Simulation summary

LDA gives Zn₂Y₂Cu₂As₃P (Cm) (-2% biaxial strain parallel to (001)) a computed energy gap of 0.00 eV.
HSE06 predicts that Ca2FeO3 (Immm) (remark: not the ground state) has a computed energy gap of 3.13 eV.
HSE06 predicts that GeSi3C3Sn (Amm2) has a computed energy gap of 0.00 eV.
DD-PBE0 gives BeCdO₂ (I4̄2d) (-2% strain applied along the [100] axis) a computed energy gap of 3.20 eV.
DD-RSH-CAM+SOC gives LuBrI₂ (P2₁/m) a computed energy gap of 4.03 eV.
HSE06 gives Sc₂Pt₂BiSb (P4̄m2) a computed energy gap of 0.42 eV.
r2SCAN0 predicts that AgAlS₂ (P4₂/m) (same cell size and shape as AgAlSe₂) has a computed energy gap of 5.03 eV. In experiments on unstrained AgAlS2 (I-42d), the band gap is 3.19 eV (single crystal, 300 K, thermoreflectance).
r2SCAN predicts that Pt₃SiGe₄ (R3m) has a computed energy gap of 0.00 eV.
PBEsol+DMFT predicts that Ru2Al3 (I4/mmm) (-4.5% biaxial strain in the (110) plane) has a computed energy gap of 0.00 eV.
r2SCANh predicts that Pb₄ZnS₄Te (Imm2) has a computed energy gap of 0.71 eV.
HSE06 predicts that TaVCu6Zn4 (I4/mmm) (+3.6% shear strain between [110] and [001]) has a computed energy gap of 0.00 eV.
B1WC predicts that ScSbO₄ (P2₁/c) has a computed energy gap of 3.80 eV.